Calculated properties

Cd2Zn3SSe4 (space group R3m), -4.5% biaxial strain in the (11-20) plane
functional: r2SCAN meta-GGA
wavenumber of the lowest-lying optical phonon at the Brillouin zone centre (negative if imaginary): 23.78 cm^-1

Al3AsSb2 (space group Imm2)
functional: r2SCAN meta-GGA
wavenumber of the lowest-lying optical phonon at the Brillouin zone centre (negative if imaginary): 71.93 cm^-1
orientation-averaged phonon thermal conductivity at room temperature: 43.95 W/m·K
isotopically pure lattice thermal conductivity κ_pure at room temperature, averaged over x, y and z: 45.36 W/m·K

strontium nitride bromide (space group R3m)
functional: r2SCAN meta-GGA
ρ: 4.542 g cm⁻³
nearest-neighbor distance averaged over all atoms: 2.783 Å
lattice constant a: 3.906 Å
unit-cell parameter c: 22.34 Å
Sr-site bond length averaged over the 3 nearest neighbours: 2.628 Å

La3Ga2 (space group I4/mmm)
functional: r2SCAN meta-GGA
wavenumber of the lowest-lying optical phonon at the Brillouin zone centre (negative if imaginary): 37.75 cm^-1

nickel disulphide (space group Pnnm), on the lattice of NiSe2
functional: r2SCAN meta-GGA
remark: without LO-TO splitting
ω_max(Γ): 373 cm^-1
measured: unstrained NiS2 (Pa-3): highest zone-centre phonon 490 cm⁻¹ (Raman)

Ta2BP (space group P63/mmc)
functional: DFT-LDA
average volume per atom: 14 Å³/atom

VAu3 (space group I4/mmm)
functional: PBEsol+SOC
remark: not the ground state
mean density of states in a window of roughly ±0.2 eV centred on E_F: 1.119 states/eV per atom
highest spin moment of any atom: 2.004 μB
magnitude of the largest atomic orbital magnetic moment: 0.015 μB

tetracobalt nitride (space group Pm-3m), +0.8% biaxial strain in the (001) plane
functional: r2SCAN meta-GGA
wavenumber of the lowest-lying optical phonon at the Brillouin zone centre (negative if imaginary): 131.4 cm^-1

Zr3Ti3CoSe2 (space group P-62m)
functional: HSE06 hybrid DFT
calculated E_g: 0.0 eV

KNaIn2IBr3 (space group Pm)
functional: HSE06 hybrid DFT
average distance from I to its 6 nearest neighbors: 3.411 Å
average distance from Br to its 6 nearest neighbors: 3.303 Å

VW2N3 (space group R32)
functional: DFT (PBEsol)
heat of formation: -0.7 eV per atom

HfTiC (space group Pmn21)
functional: r2SCAN meta-GGA
lattice constant a: 3.251 Å
lattice constant b: 5.221 Å
unit-cell parameter c: 5.214 Å
ρ: 8.944 g cm⁻³
nearest-neighbor distance averaged over all atoms: 2.173 Å

CaSn2 (space group P-3m1)
functional: DFT (PBEsol)
remark: without LO-TO splitting
ω_max(Γ): 159 cm^-1

CsKSe (space group F-43m)
functional: DFT (PBEsol)
G_VRH: 5.17 GPa
aggregate Young's modulus Y (VRH): 13.95 GPa
elastic stiffness constant C11: 25.97 GPa
elastic stiffness constant C12: 10.06 GPa
elastic stiffness constant C44: 3.85 GPa

CdSbO2F (space group P21/m)
functional: rVV10
CBM effective mass: 1.14 m_0

InAl2N3 (space group Cc)
functional: HSE06 hybrid DFT
calculated minimum vertical band gap: 3.284 eV